DFT results

compound & symmetry & system & method & remark & result & observed \\
\hline
BeAg2GeSe4 & I-42m & - & r2SCAN & doubtful: the gap is so narrow that the bands may be inverted & harmonic mean of the directional hole effective masses 0.167 mₑ & - \\
CsInCdBr₆ & P312, no. 149 & - & HSE06 & - & lowest Γ-point phonon frequency excluding acoustic modes (imaginary reported as negative) 34.13 cm-1 & - \\
h-boron nitride & P6₃/mmc, no. 194 & at 4 GPa & GFN1-xTB (tight binding) & - & cell volume per atom 8.1 Å³/atom & BN (P63/mmc) at ambient pressure: volume 9.04 Å³/atom (diffraction) \\
C₃BrN & P2₁/m, no. 11 & - & r2SCAN+rVV10+SOC & doubtful: it relaxed to a cell whose proportions differ from the given one's by over 8% & electron effective mass 0.97 mₑ & - \\
c-trihafnium tetranitride & - & +3% uniaxial strain along [110], other dimensions held & PET-MAD-S 1.6 (machine-learned potential) & - & energy relative to the unstrained structure 7.963 meV/atom; tension-positive uniaxial stress 6.776 GPa & - \\
CuCd2GaSe4 & I-4 & -3.6% biaxial strain in the (110) plane, other dimensions held & PBEsol & - & energy relative to the unstrained structure 29.40 meV/atom; average of the two in-plane principal stresses (tension taken as positive) -5.726 GPa & - \\
AgCuSn₄ & P4/mmm, no. 123 & - & r2SCAN+D3(BJ) & - & cell volume per atom 23.4 Å³/atom & - \\
Li₂PbSe₃ & Imm2, no. 44 & - & B3LYP & - & Debye temperature ΘD from the average sound velocity 177.8 K & - \\
Ag₄IClBr₂ & I4̄, no. 82 & - & LDA & - & electron effective mass 0.19 mₑ & - \\
LaAl₂Sb & P4/mmm, no. 123 & - & vdW-DF-C09 & doubtful: it includes the strain energy of another functional's geometry & enthalpy of formation -0.45 eV atom⁻¹ & - \\
CrAu2Pd & P4/mmm & - & HSE06 & - & D(E) averaged from about 0.2 eV below to about 0.2 eV above EF 0.308 states/eV per atom; degree of spin polarisation around EF 52.27 %; polycrystalline shear modulus in the Voigt-Reuss-Hill approximation 48.40 GPa; Hill Young's modulus EH 129.7 GPa; elastic stiffness constant C11 174.9 GPa; elastic stiffness constant C12 103.1 GPa & - \\
GeBiSe3 & P-31m & - & SCAN+rVV10 & - & harmonic mean of the directional hole effective masses 0.312 mₑ & - \\